Computed values

crystal  symmetry  system  method  result  measured
stishovite (silicon dioxide)  -  -  PBE  atomic volume 8.0 A^3/atom  volume = 7.75 Å³/atom (diffraction)
hexagonal zirconium mononitride (ZrN)  P6_3/mmc  -  MACE-MPA-0 (machine-learned potential)  single-crystal elastic constant C44 107.5 GPa; isotropic Poisson ratio (VRH) 0.248; polycrystalline longitudinal elastic wave velocity vl 7.583 km s⁻¹; polycrystalline transverse sound velocity 4.388 km s⁻¹; ΘD (elastic) 628.5 K  ZrN (B1, Fm-3m): Debye temperature = 515 K (calorimetric, computed per mole of metal atoms, not per mole of all atoms, low-temperature specific heat); ZrN (Fm-3m): Poisson's ratio = 0.25
Al2NP  R3m  +0.5% uniaxial strain along [1-100]  LDA  atomic volume 14.6 A^3/atom  -
SnCSi6  R3m  -  PBE  single-crystal elastic constant C44 53.01 GPa; isotropic Poisson ratio (VRH) 0.245; Vickers hardness predicted by an empirical model 8.531 GPa; polycrystalline longitudinal elastic wave velocity vl 7.176 km s⁻¹; polycrystalline transverse sound velocity 4.170 km s⁻¹; ΘD (elastic) 515.2 K  -